DFT results

Hf1 Ru1 Si1 (F4̄3m), at 16 GPa / DFT-PBE / density of electronic states g(E) within roughly 0.2 eV on either side of the Fermi level: 1.223 states/eV per atom / average Fermi velocity: 3.171 10⁵ m/s
Cd1 Cs1 F2 I1 (Pmmm), +1% biaxial strain in the (001) plane, other dimensions held / PBE+D3(BJ) / hole effective mass mh* harmonically averaged over directions: 0.714 m_0 / strain-induced change in total energy: 1.376 meV atom⁻¹ / average in-plane normal stress (+ tensile, − compressive): 0.792 GPa
Nb4 Se5 Te3 (P3m1) / PBE+D3(BJ) / calculated density: 6.995 g cm⁻³ / mean nearest-neighbor separation: 2.639 angstrom / a-axis lattice constant: 3.496 angstrom / lattice constant c: 25.78 angstrom / average distance from the Nb site to its 6 nearest neighbors: 2.665 angstrom
Ga1 Li1 S2 (P3̄m1), +1.5% biaxial strain in the (0001) plane / DFT-PBE / V/N: 17 Å3/atom; vs lab value: unstrained Ga1 Li1 S2 (Pna21): volume 19.90 Å³/atom (diffraction)
Ga1 Li2 O4 Sc1 (C2/m) / PET-OMat-S (machine-learned potential) / lowest q = 0 optical phonon frequency ν_opt (minus sign if imaginary): 172.2 cm^-1
Ruddlesden-Popper Ba2SnO4 (I4/mmm) / PET-OMat-S (machine-learned potential) / V/N: 17 Å3/atom; vs lab value: volume 16.17 Å³/atom (diffraction)
N2 Ti1 Zr1 (P4/mmm) / DFT-PBE / V/N: 11 Å3/atom
PtPd2NiSi2 (P-4m2) / DFT-PBE / density of electronic states g(E) within roughly 0.2 eV on either side of the Fermi level: 0.502 states/eV per atom